Calculated properties

PBEsol predicts that LiRuN (P63mc) ((0001)-plane biaxial strain: +0.8%) has a calculated VBM–CBM gap of 0.33 eV. PBEsol predicts that Pb2Cd3S4Se (Imm2) has a calculated VBM–CBM gap of 0.95 eV. GW (G₀W₀@PBE) gives ordered AgCl0.5Br0.5 (P3m1) a calculated VBM–CBM gap of 2.30 eV. r2SCAN predicts that PbGe7 (P3m1) (+3.6% uniaxial deformation along [1-100]) has a calculated VBM–CBM gap of 0.00 eV. PBEsol predicts that WPO5 (Pnma) ((001)-plane biaxial strain: +1%) has a calculated VBM–CBM gap of 0.00 eV. HSEsol predicts that ScIn2GaO6 (R3) has a calculated VBM–CBM gap of 3.88 eV. HSE06@PBE gives indium sesquioxide (C2/m) a calculated VBM–CBM gap of 2.21 eV. As measured, In2O3 (Ia-3) has a band gap of 2.8 eV (indirect). PBE0@PBE gives PbCdGeTe4 (I-4) a calculated VBM–CBM gap of 1.31 eV. HSE06+D3(BJ) gives Sb2GaP2As (P3m1) a calculated VBM–CBM gap of 0.00 eV. HSE06@PBE gives GaAlO3 (Cm) ((100)-plane biaxial strain: +1.5%) a calculated VBM–CBM gap of 4.86 eV. Measurements on GaAlO3 (alloy, R-3c) find a band gap of 6.45 eV (film, XPS energy-loss onset). PBE+D3 gives ordered ZnS0.5Se0.5 (P-4m2) (remark: doubtful) a calculated VBM–CBM gap of 1.68 eV. AM05 gives ordered W0.5Mo0.5O3 (Imma) a calculated VBM–CBM gap of 0.15 eV. HSE06@PBE predicts that CdZn5S5Se (P3m1) has a calculated VBM–CBM gap of 2.18 eV. r2SCAN0 gives MgCdSe2 (R3m) a calculated VBM–CBM gap of 3.45 eV. PBE predicts that MgPbO2 (P4/nmm) has a calculated VBM–CBM gap of 1.84 eV. PBE predicts that Co3Fe2Ni (Pmm2) has a calculated VBM–CBM gap of 0.00 eV. LDA predicts that YPb2 (P6/mmm) has a calculated VBM–CBM gap of 0.00 eV. HSE06@PBE gives InGaP2 (Aem2) a calculated VBM–CBM gap of 1.93 eV. As measured, InGaP2 (phase not stated) has a band gap of 1.8 eV. WC predicts that RuNiSi2 (P21) ((100)-plane biaxial strain: -0.8%) has a calculated VBM–CBM gap of 0.00 eV. HSE06 predicts that ScSn2NbO6 (P4/mmm) has a calculated VBM–CBM gap of 1.92 eV. revPBE predicts that carbon (Fd-3m) has a calculated VBM–CBM gap of 4.18 eV. In experiments on C (Fd-3m), the band gap is 5.47 eV (diamond, 300 K). r2SCAN predicts that Ga6O (R-3m) has a calculated VBM–CBM gap of 0.00 eV. HSE06 predicts that stannic oxide (P42/nmc) has a calculated VBM–CBM gap of 2.15 eV. When SnO2 (tetragonal) is measured, the band gap is 3.6 eV (bulk value). HSE06@PBE gives ordered Ge2.5Si0.5N4 (Pm) (at 20 GPa) a calculated VBM–CBM gap of 4.34 eV. PBEsol predicts that HgZnAl6 (P4/mmm) has a calculated VBM–CBM gap of 0.00 eV. HSE06 predicts that TaSbMo2O11 (R3m) has a calculated VBM–CBM gap of 4.39 eV. HSE06 predicts that 2H-copper scandium oxide (P63/mmc) has a calculated VBM–CBM gap of 3.69 eV. Experiment gives CuScO2 (phase not stated) an optical gap of 3.3 eV. HSE06 predicts that Y3Sc4InN8 (Pm) (at 3 GPa) has a calculated VBM–CBM gap of 1.48 eV. PBE0@PBE predicts that SrPbZr2O6 (Pmm2) has a calculated VBM–CBM gap of 5.48 eV. LDA gives Li2VSe2 (P-4m2) (NM calculation) a calculated VBM–CBM gap of 0.00 eV. PBEsol gives Y2InGaO6 (P-6m2) a calculated VBM–CBM gap of 2.28 eV. PBEsol0 gives Ga4ScAlN6 (Cm) a calculated VBM–CBM gap of 4.30 eV.